{"formula": "Cd5STe4", "sg": "R3m", "xc": "DFT-PBEsol", "lattice parameter along the a axis [angstrom]": 4.499, "unit-cell parameter c [angstrom]": 55.13, "crystal density [g/cm^3]": 5.693, "average nearest-neighbour interatomic distance [angstrom]": 2.723, "shortest Te–neighbor distance in the first coordination shell [angstrom]": 2.785, "maximum first-shell bond length around tellurium [angstrom]": 2.814}
{"formula": "PbHgSe2", "sg": "P-6m2", "case": "at p = 0.5 GPa", "xc": "PBE+D3(BJ)", "lattice parameter along the a axis [angstrom]": 4.320, "unit-cell parameter c [angstrom]": 16.40, "crystal density [g/cm^3]": 7.088, "average nearest-neighbour interatomic distance [angstrom]": 2.718, "shortest Pb–neighbor distance in the first coordination shell [angstrom]": 2.854, "maximum first-shell bond length around lead [angstrom]": 2.854}
{"formula": "Be12Co", "sg": "I4/mmm", "xc": "DFT-PBEsol", "lattice parameter along the a axis [angstrom]": 7.128, "unit-cell parameter c [angstrom]": 4.069, "crystal density [g/cm^3]": 2.684, "average nearest-neighbour interatomic distance [angstrom]": 2.116, "shortest Be–neighbor distance in the first coordination shell [angstrom]": 2.035, "maximum first-shell bond length around beryllium [angstrom]": 2.569, "measured": "a = 7.237, c = 4.249 Å (ThMn12 type), density 2.493 g/cm³ (X-ray density)"}
{"formula": "W4S7Se", "sg": "P3m1", "case": "+1.6% uniaxial deformation along [1-100]", "xc": "PBE+D3(BJ)", "lattice parameter along the a axis [angstrom]": 3.203, "unit-cell parameter c [angstrom]": 24.36, "crystal density [g/cm^3]": 8.045, "average nearest-neighbour interatomic distance [angstrom]": 2.419, "shortest Se–neighbor distance in the first coordination shell [angstrom]": 2.521, "maximum first-shell bond length around selenium [angstrom]": 2.533}
{"formula": "Zn3InAlO6", "sg": "R3m", "xc": "DFT-PBEsol", "lattice parameter along the a axis [angstrom]": 3.299, "unit-cell parameter c [angstrom]": 41.71, "crystal density [g/cm^3]": 5.500, "average nearest-neighbour interatomic distance [angstrom]": 1.976, "shortest In–neighbor distance in the first coordination shell [angstrom]": 1.922, "maximum first-shell bond length around indium [angstrom]": 1.922}
{"formula": "Ba2ZrTiO6", "sg": "P4/mmm", "case": "+2.4% uniaxial strain along [001]", "xc": "DFT-PBEsol", "lattice parameter along the a axis [angstrom]": 4.078, "unit-cell parameter c [angstrom]": 8.324, "crystal density [g/cm^3]": 6.114, "average nearest-neighbour interatomic distance [angstrom]": 2.183, "shortest Zr–neighbor distance in the first coordination shell [angstrom]": 2.039, "maximum first-shell bond length around zirconium [angstrom]": 2.182}
{"formula": "PtPdNi2Ge4", "sg": "Pm", "xc": "DFT-PBEsol", "lattice parameter along the a axis [angstrom]": 5.519, "b lattice parameter [angstrom]": 3.566, "unit-cell parameter c [angstrom]": 5.962, "crystal density [g/cm^3]": 10.04, "average nearest-neighbour interatomic distance [angstrom]": 2.412, "angle between the a and c axes of the conventional cell [degrees]": 90.02}
{"formula": "W2S3Se", "case": "2D slab", "xc": "DFT-PBEsol", "lattice parameter along the a axis [angstrom]": 3.177, "b lattice parameter [angstrom]": 5.497, "average nearest-neighbour interatomic distance [angstrom]": 2.418, "distance between the outermost atomic planes [angstrom]": 3.291}
{"formula": "BiSbTe2", "sg": "P3m1", "case": "under biaxial strain of +2.4% in the (0001) plane", "xc": "PBE+D3(BJ)", "lattice parameter along the a axis [angstrom]": 4.465, "unit-cell parameter c [angstrom]": 22.97, "crystal density [g/cm^3]": 7.361, "average nearest-neighbour interatomic distance [angstrom]": 3.083, "shortest Te–neighbor distance in the first coordination shell [angstrom]": 3.035, "maximum first-shell bond length around tellurium [angstrom]": 3.410}
{"formula": "Ti2IrPdSi4", "sg": "Pm", "xc": "DFT-PBEsol", "lattice parameter along the a axis [angstrom]": 4.692, "b lattice parameter [angstrom]": 3.771, "unit-cell parameter c [angstrom]": 6.412, "crystal density [g/cm^3]": 7.419, "average nearest-neighbour interatomic distance [angstrom]": 2.412, "angle between the a and c axes of the conventional cell [degrees]": 91.46}
{"formula": "ZrSnS3Se", "sg": "P3m1", "case": "+0.75% uniaxial deformation along [1-100]", "xc": "PBE+D3(BJ)", "lattice parameter along the a axis [angstrom]": 3.698, "unit-cell parameter c [angstrom]": 11.61, "crystal density [g/cm^3]": 4.671, "average nearest-neighbour interatomic distance [angstrom]": 2.591, "shortest S–neighbor distance in the first coordination shell [angstrom]": 2.551, "maximum first-shell bond length around sulfur [angstrom]": 2.596}
{"formula": "ZnCdGaAl3O8", "sg": "R3m", "case": "under biaxial strain of -0.75% in the (0001) plane", "xc": "DFT-PBEsol", "lattice parameter along the a axis [angstrom]": 5.798, "unit-cell parameter c [angstrom]": 14.61, "crystal density [g/cm^3]": 5.345, "average nearest-neighbour interatomic distance [angstrom]": 1.937, "shortest Ga–neighbor distance in the first coordination shell [angstrom]": 1.980, "maximum first-shell bond length around gallium [angstrom]": 2.014}
{"formula": "SrZrO3", "sg": "P4mm", "xc": "DFT-PBE", "lattice parameter along the a axis [angstrom]": 4.162, "unit-cell parameter c [angstrom]": 4.227, "crystal density [g/cm^3]": 5.145, "average nearest-neighbour interatomic distance [angstrom]": 2.187, "shortest O–neighbor distance in the first coordination shell [angstrom]": 2.024, "maximum first-shell bond length around oxygen [angstrom]": 2.202, "measured": "SrZrO3 (Pnma): density 5.52 g/cm³ (theoretical (X-ray) density, alternative report)"}
{"formula": "CoFe", "sg": "Pmm2", "case": "under biaxial strain of -1% in the (001) plane", "xc": "DFT-PBEsol", "lattice parameter along the a axis [angstrom]": 2.755, "b lattice parameter [angstrom]": 3.914, "unit-cell parameter c [angstrom]": 7.964, "crystal density [g/cm^3]": 8.879, "average nearest-neighbour interatomic distance [angstrom]": 2.393, "shortest Co–neighbor distance in the first coordination shell [angstrom]": 2.393, "measured": "unstrained CoFe (phase not stated): density 8031 kg/m³"}
{"formula": "Mn2GaSi", "sg": "Pmn21", "case": "no spin", "xc": "DFT-PBE", "lattice parameter along the a axis [angstrom]": 3.968, "b lattice parameter [angstrom]": 5.364, "unit-cell parameter c [angstrom]": 4.634, "crystal density [g/cm^3]": 6.992, "average nearest-neighbour interatomic distance [angstrom]": 2.364}
{"formula": "ScNi6C2Te2", "sg": "Pm", "case": "under biaxial strain of +1.2% in the (100) plane", "xc": "DFT-PBEsol", "lattice parameter along the a axis [angstrom]": 6.396, "b lattice parameter [angstrom]": 3.643, "unit-cell parameter c [angstrom]": 7.119, "crystal density [g/cm^3]": 7.041, "average nearest-neighbour interatomic distance [angstrom]": 2.018, "shortest C–neighbor distance in the first coordination shell [angstrom]": 1.803}
{"formula": "ScInN2", "sg": "P4/mmm", "case": "+3% uniaxial deformation along [001]", "xc": "DFT-PBEsol", "lattice parameter along the a axis [angstrom]": 3.190, "unit-cell parameter c [angstrom]": 4.738, "crystal density [g/cm^3]": 6.469, "average nearest-neighbour interatomic distance [angstrom]": 2.255, "shortest Sc–neighbor distance in the first coordination shell [angstrom]": 2.255, "maximum first-shell bond length around scandium [angstrom]": 2.369}
{"formula": "Nb2TiVO8", "sg": "C2/m", "xc": "DFT-PBE", "lattice parameter along the a axis [angstrom]": 9.477, "b lattice parameter [angstrom]": 6.022, "unit-cell parameter c [angstrom]": 4.742, "crystal density [g/cm^3]": 5.064, "average nearest-neighbour interatomic distance [angstrom]": 2.001, "angle between the a and c axes of the conventional cell [degrees]": 90.90}
{"formula": "Hf3Ti3C4", "sg": "P3m1", "xc": "DFT-r2SCAN", "lattice parameter along the a axis [angstrom]": 3.187, "unit-cell parameter c [angstrom]": 15.76, "crystal density [g/cm^3]": 8.714, "average nearest-neighbour interatomic distance [angstrom]": 2.163, "shortest Hf–neighbor distance in the first coordination shell [angstrom]": 2.190, "maximum first-shell bond length around hafnium [angstrom]": 2.326}
{"formula": "Zn2SeTe", "sg": "R3m", "case": "-2.4% biaxial strain in the (0001) plane", "xc": "DFT-PBEsol", "lattice parameter along the a axis [angstrom]": 4.042, "unit-cell parameter c [angstrom]": 82.35, "crystal density [g/cm^3]": 5.770, "average nearest-neighbour interatomic distance [angstrom]": 2.482, "shortest Te–neighbor distance in the first coordination shell [angstrom]": 2.555, "maximum first-shell bond length around tellurium [angstrom]": 2.621}
{"formula": "WMoB4", "sg": "R-3m", "case": "under biaxial strain of -1.5% in the (10-10) plane", "xc": "DFT-PBEsol", "lattice parameter along the a axis [angstrom]": 3.006, "unit-cell parameter c [angstrom]": 41.09, "crystal density [g/cm^3]": 10.13, "average nearest-neighbour interatomic distance [angstrom]": 1.914, "shortest W–neighbor distance in the first coordination shell [angstrom]": 2.186, "maximum first-shell bond length around tungsten [angstrom]": 2.361}
{"formula": "SrHfMn2Ga10", "sg": "Pmmm", "case": "under biaxial strain of +1.2% in the (001) plane", "xc": "DFT (LDA)", "lattice parameter along the a axis [angstrom]": 4.185, "b lattice parameter [angstrom]": 6.809, "unit-cell parameter c [angstrom]": 8.237, "crystal density [g/cm^3]": 7.593, "average nearest-neighbour interatomic distance [angstrom]": 2.555, "shortest Mn–neighbor distance in the first coordination shell [angstrom]": 2.403}
{"formula": "Bi2RuFeO6", "sg": "C2/m", "case": "at p = 4.5 GPa", "xc": "DFT-r2SCAN", "lattice parameter along the a axis [angstrom]": 5.823, "b lattice parameter [angstrom]": 5.393, "unit-cell parameter c [angstrom]": 7.837, "crystal density [g/cm^3]": 9.056, "average nearest-neighbour interatomic distance [angstrom]": 2.017, "shortest Bi–neighbor distance in the first coordination shell [angstrom]": 2.190}
{"formula": "FeB-type TiSi", "xc": "DFT-r2SCAN", "lattice parameter along the a axis [angstrom]": 6.509, "b lattice parameter [angstrom]": 3.634, "unit-cell parameter c [angstrom]": 4.992, "crystal density [g/cm^3]": 4.273, "average nearest-neighbour interatomic distance [angstrom]": 2.477, "shortest Ti–neighbor distance in the first coordination shell [angstrom]": 2.563, "measured": "a = 6.55, b = 3.64, c = 4.99 Å (published cell of synthetic TiSi, on the paper's own axes), density 4.21 g/cm³ (X-ray)"}
{"formula": "BaMn2As2", "sg": "I4/mmm", "case": "under biaxial strain of +3% in the (110) plane", "xc": "DFT-PBEsol", "lattice parameter along the a axis [angstrom]": 4.030, "unit-cell parameter c [angstrom]": 13.41, "crystal density [g/cm^3]": 6.061, "average nearest-neighbour interatomic distance [angstrom]": 2.652, "shortest As–neighbor distance in the first coordination shell [angstrom]": 2.468, "maximum first-shell bond length around arsenic [angstrom]": 2.468, "measured": "unstrained BaMn2As2 (tetragonal ThCr2Si2-type, I4/mmm): a = 4.154, c = 13.415 Å (10 K, neutron powder diffraction)"}
{"formula": "PdNiGeSi", "sg": "Pmm2", "xc": "DFT-PBEsol", "lattice parameter along the a axis [angstrom]": 3.271, "b lattice parameter [angstrom]": 3.307, "unit-cell parameter c [angstrom]": 4.973, "crystal density [g/cm^3]": 8.205, "average nearest-neighbour interatomic distance [angstrom]": 2.440}
{"formula": "CaMnPb2", "sg": "I-4m2", "case": "-1% biaxial strain in the (001) plane", "xc": "DFT-PBE", "lattice parameter along the a axis [angstrom]": 4.507, "unit-cell parameter c [angstrom]": 21.14, "crystal density [g/cm^3]": 7.880, "average nearest-neighbour interatomic distance [angstrom]": 3.032, "shortest Pb–neighbor distance in the first coordination shell [angstrom]": 2.826, "maximum first-shell bond length around lead [angstrom]": 3.574}
{"formula": "Cd5S3Se2", "sg": "R3m", "case": "under biaxial strain of +3% in the (0001) plane", "xc": "DFT-PBEsol", "lattice parameter along the a axis [angstrom]": 4.320, "unit-cell parameter c [angstrom]": 50.10, "crystal density [g/cm^3]": 5.021, "average nearest-neighbour interatomic distance [angstrom]": 2.567, "shortest Cd–neighbor distance in the first coordination shell [angstrom]": 2.534, "maximum first-shell bond length around cadmium [angstrom]": 2.646}
{"formula": "AgAuCuSn", "sg": "P3m1", "case": "under biaxial strain of -1% in the (0001) plane", "xc": "DFT-r2SCAN", "lattice parameter along the a axis [angstrom]": 4.180, "unit-cell parameter c [angstrom]": 5.146, "crystal density [g/cm^3]": 10.39, "average nearest-neighbour interatomic distance [angstrom]": 2.596, "shortest Ag–neighbor distance in the first coordination shell [angstrom]": 2.639, "maximum first-shell bond length around silver [angstrom]": 2.833}
{"formula": "HfZr2TiO8", "sg": "P-42m", "case": "at p = 2.5 GPa", "xc": "DFT-PBEsol", "lattice parameter along the a axis [angstrom]": 5.020, "unit-cell parameter c [angstrom]": 5.032, "crystal density [g/cm^3]": 7.030, "average nearest-neighbour interatomic distance [angstrom]": 1.988, "shortest Zr–neighbor distance in the first coordination shell [angstrom]": 2.077, "maximum first-shell bond length around zirconium [angstrom]": 2.312}
{"formula": "CsCl-type LiAu", "xc": "DFT-PBEsol", "lattice parameter along the a axis [angstrom]": 3.087, "crystal density [g/cm^3]": 11.51, "average nearest-neighbour interatomic distance [angstrom]": 2.673, "shortest Li–neighbor distance in the first coordination shell [angstrom]": 2.673, "maximum first-shell bond length around lithium [angstrom]": 2.673}
{"formula": "Ga2PAs", "sg": "Cm", "case": "-1.5% uniaxial deformation along [100]", "xc": "DFT-PBEsol", "lattice parameter along the a axis [angstrom]": 14.34, "b lattice parameter [angstrom]": 3.922, "unit-cell parameter c [angstrom]": 9.398, "crystal density [g/cm^3]": 4.808, "average nearest-neighbour interatomic distance [angstrom]": 2.373, "shortest P–neighbor distance in the first coordination shell [angstrom]": 2.349}